Calculated properties

RPBE gives elemental silicon (space group Ia-3, cubic) (remark: doubtful) a G_VRH of 59.53 GPa, a Hill-averaged Young's modulus of 143.1 GPa, a C11 of 162.1 GPa, a C12 of 38.75 GPa, a C44 of 58.17 GPa and a Poisson's ratio (Voigt–Reuss–Hill average) of 0.201. In the lab, Si (Fd-3m) shows a Young's modulus of 170 GPa and a Poisson's ratio of 0.223 (isotropic aggregate from single-crystal elastic data). In the lab, Si (diamond, Fd-3m) shows a shear modulus of 67 GPa (298 K, in the (111) plane).
PET-OMat-S (machine-learned potential) gives Ag1 Cu1 Pd2 (space group Fm-3m, cubic) a G_VRH of 25.17 GPa, a Hill-averaged Young's modulus of 71.02 GPa, a C11 of 137.2 GPa, a C12 of 129.7 GPa, a C44 of 67.01 GPa and a Poisson's ratio (Voigt–Reuss–Hill average) of 0.410.
MACE-MPA-0 (machine-learned potential) gives Cd2 Se1 Te1 (space group P3m1, trigonal) a G_VRH of 12.62 GPa, a Hill-averaged Young's modulus of 33.90 GPa, a C11 of 54.41 GPa, a C12 of 29.99 GPa, a C13 of 23.16 GPa and a C33 of 62.47 GPa.
SevenNet-l3i5 (machine-learned potential) predicts that Si2 W2 Zr1 (space group I4/mmm, tetragonal) has a G_VRH of 52.13 GPa, a Hill-averaged Young's modulus of 141.8 GPa, a C11 of 193.5 GPa, a C12 of 149.0 GPa, a C13 of 131.7 GPa and a C33 of 337.9 GPa.
PET-OMat-S (machine-learned potential) predicts that wurtzite AlN (space group P63mc) has a G_VRH of 123.1 GPa, a Hill-averaged Young's modulus of 303.5 GPa, a C11 of 375.5 GPa, a C12 of 124.6 GPa, a C13 of 85.71 GPa and a C33 of 363.3 GPa. As measured, it has a shear modulus of 130 GPa (polycrystal, ultrasonic), a Young's modulus of 310 GPa (ceramic, 99.8% purity), a C11 of 410 GPa (wurtzite, 300 K), a C12 of 149 GPa, a C13 of 98.9 GPa (single crystal, ultrasonic pulse-echo) and a C33 of 390 GPa.
DFT (PBEsol) gives In3 N4 Sc1 (space group Pm, monoclinic) (keeping the In3AlN4 lattice) a G_VRH of 42.38 GPa, a Hill-averaged Young's modulus of 118.3 GPa, a Poisson's ratio (Voigt–Reuss–Hill average) of 0.396, a longitudinal wave velocity of the polycrystalline aggregate of 6.114 km/s and a polycrystalline transverse sound velocity of 2.541 km/s.
PET-OMat-S (machine-learned potential) predicts that Ge3 Si3 Sn2 (space group Pm, monoclinic) has a G_VRH of 36.77 GPa, a Hill-averaged Young's modulus of 90.99 GPa, a Poisson's ratio (Voigt–Reuss–Hill average) of 0.237, a HV (empirical estimate) of 5.553 GPa, a longitudinal wave velocity of the polycrystalline aggregate of 4.918 km/s and a polycrystalline transverse sound velocity of 2.886 km/s.
PET-MAD-S 1.6+D3(BJ) (machine-learned potential) predicts that In1 N4 Sc2 Y1 (space group R-3m, rhombohedral) has a G_VRH of 125.0 GPa, a Hill-averaged Young's modulus of 305.4 GPa, a C11 of 363.7 GPa, a C12 of 98.56 GPa, a C13 of 85.90 GPa and a C33 of 380.8 GPa.